Computed values

According to PBEsol, GaO₃Sb in Cm, monoclinic has a low-frequency dielectric constant of 17.4.
According to HSE06, CaIrO3-type GeMgO₃ has a d_max from O to its first coordination shell of 2.026 angstrom.
At the HSE06 level, SrSnZr2O6 in R3 (at 4 GPa) shows a calculated electronic band gap of 3.76 eV.
At the HSE12s level, AgTi in Fd-3m, cubic shows a DOS near EF (about ±0.4 eV) of 0.580 states/eV per atom, a spin polarization P close to the Fermi level of 21.26 % and a largest single-site spin moment (m_max) of 1.641 μB.
According to HSE06, MgZrBi in P4/nmm (remark: doubtful: it includes the strain energy of another functional's geometry) has a formation enthalpy of -0.46 eV per atom.
According to PBEsol, CoRu₄V₅ in P4/mmm, tetragonal (ε_biax = -0.75% in the (001) plane) has a magnetic moment per atom of 0.16 μB/atom.
At the PBEsol level, AlCoTi in P-62m, hexagonal shows a lattice parameter a of 6.888 angstrom, a lattice constant c of 2.920 angstrom, a crystallographic density Dx of 5.553 g/cm3 and a mean NN distance of 2.479 angstrom.
According to HSEsol, AlGa₂N₃ in Cmc2₁, orthorhombic (fixed AlIn₂N₃ cell) has a calculated electronic band gap of 2.34 eV. When AlGa2N3 (alloy, P63mc) is measured, the band gap is 4.09 eV (film, photoluminescence peak).